DFT results

formula, symmetry, system, experiment, method, remark, result
Cs₂HgF₄, No. 139, "O dopant on a F site (OF) (next to 1 Hg), at a (001) biaxial strain of -1.5% (ordered structure's axes), site fraction 1/20", -, PBE, -, calculated largest spacing between adjacent energy levels near the Fermi level 1.622 eV; calculated HOMO-LUMO energy gap ΔE_HL 0.170 eV
CuPt-ordered GaP₀.₅As₀.₅, No. 160, -, "GaP0.5As0.5 (alloy, F-43m): band gap = 2.0 eV (300 K)", PBEsol, -, calculated largest spacing between adjacent energy levels near the Fermi level 0.948 eV; calculated HOMO-LUMO energy gap ΔE_HL 0.948 eV
ordered Sn₀.₅Ge₀.₅O₂, No. 30, -, -, HSE06@PBE, -, calculated largest spacing between adjacent energy levels near the Fermi level 2.684 eV; calculated HOMO-LUMO energy gap ΔE_HL 2.684 eV
zinc-blende AlN, -, "Cd dopant on an Al site (CdAl), 1 out of 16", "undoped AlN (zincblende, F-43m): band gap = 5.34 eV", PBE+D3(BJ), -, calculated largest spacing between adjacent energy levels near the Fermi level 3.078 eV; calculated HOMO-LUMO energy gap ΔE_HL 0.000 eV
ordered AlP₀.₅As₀.₅, No. 160, "neutral P-site vacancy (VP), 28 atoms per supercell", -, HSE06+D3(BJ), -, calculated largest spacing between adjacent energy levels near the Fermi level 1.425 eV; calculated HOMO-LUMO energy gap ΔE_HL 0.000 eV; total spin magnetic moment of the cell 1 Bohr magnetons; largest local magnetic moment (spin contribution) 0.057 Bohr magnetons
wurtzite GaN, P63mc, -, "band gap = 3.44 eV (2H, direct)", WC, -, calculated largest spacing between adjacent energy levels near the Fermi level 1.953 eV; calculated HOMO-LUMO energy gap ΔE_HL 1.953 eV
sinoite (Si₂N₂O), -, "neutral O-site vacancy (VO), 30 atoms per supercell", -, HSE06@PBE, -, calculated largest spacing between adjacent energy levels near the Fermi level 5.705 eV; calculated HOMO-LUMO energy gap ΔE_HL 5.705 eV
ZrSeF₂, No. 123, "Nb dopant on a Zr site (NbZr), 1 out of 8", -, r2SCAN, doubtful, calculated largest spacing between adjacent energy levels near the Fermi level 0.349 eV
HfSnSSe₃, No. 156, -, -, PBE+D3(BJ), -, calculated largest spacing between adjacent energy levels near the Fermi level 0.476 eV; calculated HOMO-LUMO energy gap ΔE_HL 0.476 eV
ordered Sn₀.₅Si₀.₅O₂, No. 65, -, -, HSE06+D3(BJ), -, calculated largest spacing between adjacent energy levels near the Fermi level 4.070 eV; calculated HOMO-LUMO energy gap ΔE_HL 4.070 eV
ordered PbS₀.₇₅Se₀.₂₅, No. 166, "neutral Se on the S site (SeS) (site 1 of 2), 32 atoms per supercell", -, HSE06, -, calculated largest spacing between adjacent energy levels near the Fermi level 0.705 eV; calculated HOMO-LUMO energy gap ΔE_HL 0.705 eV
wurtzite CdS, No. 186, "Se dopant on a S site (SeS), 1 out of 18", "undoped CdS (greenockite, P63mc): band gap = 2.4 eV", HSE06, -, calculated largest spacing between adjacent energy levels near the Fermi level 2.297 eV; calculated HOMO-LUMO energy gap ΔE_HL 2.297 eV
high-temperature clinoenstatite (MgSiO3), C2/c, -, "MgSiO3 (enstatite, Pbca): band gap = 8.8 eV (300 K, normal-incidence specular reflectance)", HSE06@PBE, -, calculated largest spacing between adjacent energy levels near the Fermi level 6.499 eV; calculated HOMO-LUMO energy gap ΔE_HL 6.499 eV
Y₃C₂I, No. 164, "neutral Y-site vacancy (VY) (6-fold site), 24 atoms per supercell", -, r2SCAN, -, calculated largest spacing between adjacent energy levels near the Fermi level 0.382 eV; calculated HOMO-LUMO energy gap ΔE_HL 0.000 eV
BiI, No. 2, "Br dopant on an I site (BrI) (site 4 of 4), 1 out of 16", "BiI (C2/m): band gap = 0.12 eV (at 316 K, by angle-resolved photoemission, on a single crystal)", PBE+D3(BJ), -, calculated largest spacing between adjacent energy levels near the Fermi level 0.488 eV; calculated HOMO-LUMO energy gap ΔE_HL 0.488 eV
ordered WS₁.₅Se₀.₅, No. 164, "F dopant on a S site (FS) (site 2 of 3), 5.56% F doping", -, LDA, -, calculated largest spacing between adjacent energy levels near the Fermi level 0.458 eV; calculated HOMO-LUMO energy gap ΔE_HL 0.000 eV
β-Si3N4, P63/m, "C substituting for N (site 1 of 2), 1 in 16", undoped Si3N4 (amorphous): band gap = 5.0 eV (298 K), PBE, -, calculated largest spacing between adjacent energy levels near the Fermi level 2.532 eV; calculated HOMO-LUMO energy gap ΔE_HL 0.411 eV
CaCd₂P₂, No. 164, -, "band gap = 1.58 eV (powder, photoluminescence)", PBEsol, -, calculated largest spacing between adjacent energy levels near the Fermi level 0.890 eV; calculated HOMO-LUMO energy gap ΔE_HL 0.890 eV
ordered Mg₀.₅Zn₀.₅Se, No. 156, -, -, PBE0@PBE, -, calculated largest spacing between adjacent energy levels near the Fermi level 3.466 eV; calculated HOMO-LUMO energy gap ΔE_HL 3.466 eV
HfSi₃O₈, No. 5, "N dopant on an O site (NO) (site 1 of 4), 1 out of 16", -, HSE06@PBE, -, calculated largest spacing between adjacent energy levels near the Fermi level 3.106 eV; calculated HOMO-LUMO energy gap ΔE_HL 2.534 eV; total spin magnetic moment of the cell 1 Bohr magnetons; largest local magnetic moment (spin contribution) 0.273 Bohr magnetons
rock-salt AgCl, No. 225, "S dopant on a Cl site (SCl), 12.5% S doping", "undoped AgCl (Fm-3m): band gap = 3.25 eV (4.2 K, optical absorption)", PBE, "doubtful: the moment doesn't fit the electron count, so bands are partly filled on this k-mesh", calculated largest spacing between adjacent energy levels near the Fermi level 0.906 eV; calculated HOMO-LUMO energy gap ΔE_HL 0.000 eV
CdBiO₂Cl, -, "neutral Cd-site vacancy (VCd) in a sheet, 20 atoms per supercell", -, PBE0@PBE, doubtful, calculated largest spacing between adjacent energy levels near the Fermi level 2.680 eV
ordered AlP₀.₂₅As₀.₇₅, No. 25, -, -, revPBE+D3(BJ), -, calculated largest spacing between adjacent energy levels near the Fermi level 1.376 eV; calculated HOMO-LUMO energy gap ΔE_HL 1.376 eV
Ba₂TiMnO₆, No. 225, -, -, r2SCAN, not the ground state, calculated largest spacing between adjacent energy levels near the Fermi level 1.433 eV; calculated HOMO-LUMO energy gap ΔE_HL 1.433 eV
Pb4SnSe4Te, Cm, -, "Pb4SnSe4Te (alloy, Fm-3m): band gap = 0.14 eV (300 K, handbook value)", PBE0@PBE, -, calculated largest spacing between adjacent energy levels near the Fermi level 0.995 eV; calculated HOMO-LUMO energy gap ΔE_HL 0.995 eV
ordered Hf₀.₇₅Zr₀.₂₅Se₂, No. 10, "Bi dopant on a Hf site (BiHf) (site 2 of 2), 1 out of 6", -, optB88-vdW, -, calculated largest spacing between adjacent energy levels near the Fermi level 0.483 eV; calculated HOMO-LUMO energy gap ΔE_HL 0.000 eV
AgCu₇O₄, No. 10, -, -, PBEsol, -, calculated largest spacing between adjacent energy levels near the Fermi level 0.542 eV; calculated HOMO-LUMO energy gap ΔE_HL 0.542 eV
GeSc₂Sb₂Te₇, No. 156, -, -, r2SCAN, -, calculated largest spacing between adjacent energy levels near the Fermi level 0.526 eV; calculated HOMO-LUMO energy gap ΔE_HL 0.526 eV
ZnSiAs₂, No. 24, "ε_biaxial = -1%, strain plane (100) in the ordered-cell basis", "unstrained ZnSiAs2 (chalcopyrite, I-42d): band gap = 1.7 eV (298 K)", mBJ, -, calculated largest spacing between adjacent energy levels near the Fermi level 1.669 eV; calculated HOMO-LUMO energy gap ΔE_HL 1.669 eV
4H-ZnS, No. 186, biaxially strained by +2.4% in the (0001) plane, "unstrained ZnS (4H, P63mc): band gap = 3.85 eV", HSE06, -, calculated largest spacing between adjacent energy levels near the Fermi level 3.042 eV; calculated HOMO-LUMO energy gap ΔE_HL 3.042 eV
ordered Mg₀.₄Cd₀.₂Zn₀.₄O, No. 8, "neutral Cd on the Zn site (CdZn) (site 2 of 2), 30 atoms per supercell", -, HSE06@PBE, -, calculated largest spacing between adjacent energy levels near the Fermi level 1.777 eV; calculated HOMO-LUMO energy gap ΔE_HL 1.777 eV
W4Se7S, -, "Sb substituting for W (next to 6 Se) in a sheet, 8.33% Sb", -, HSE06, doubtful, calculated largest spacing between adjacent energy levels near the Fermi level 0.454 eV; total spin magnetic moment of the cell 1 Bohr magnetons; largest local magnetic moment (spin contribution) 0.111 Bohr magnetons